How well do first-principles methods describe Nd2Ni7P4 (Pmn21)?

### Volume
| source | value | notes |
|---|---|---|
| DFT-PBE | 13.91 Å³/atom | calculated |
| DFT-r2SCAN | 13.75 Å³/atom | calculated |
| expt. | 13.91 Å³/atom | diffraction |